Calculated properties

(0001) β-Si3N4 surface, 5.9 Å film by PBE0@PBE -> theoretical band gap 4.38 eV [experiment: bulk Si3N4 (amorphous): band gap = 5.0 eV (298 K)]
M'-TaYO4 by PBE0@PBE -> theoretical band gap 6.65 eV [experiment: optical gap = 5.1 eV (at an unstated temperature, from absorption and luminescence, on a powder)]
Ruddlesden-Popper Ba2PbO4 (space group I4/mmm), (001) surface, 20.1 Å film by HSE06@PBE -> theoretical band gap 2.10 eV [experiment: Ba2PbO4 (I4/mmm): optical gap = 1.45 eV (from a Tauc plot, at an unstated temperature, by diffuse reflectance, on a powder)]
Ru2Si (space group Pnma) by PBEsol -> theoretical band gap 0.00 eV
PbSnGe2Se4 (space group P4/mmm) by HSE03 -> theoretical band gap 0.00 eV
wurtzite InN (space group P63mc), (10-10) surface, 9.2 Å film by r2SCAN -> theoretical band gap 0.47 eV [experiment: bulk InN (P63mc): band gap = 0.7 eV (approximate)]
ordered Sn0.5Ge0.5Bi2Te4 (space group C2/m), nanosheet, 2 layers by PBE0@PBE -> theoretical band gap 1.41 eV
(110) NbYBa2O6 surface (space group Fm-3m), 11.9 Å film by WC -> theoretical band gap 2.84 eV [experiment: bulk NbYBa2O6 (Fm-3m): band gap = 3.8 eV (powder, diffuse reflectance)]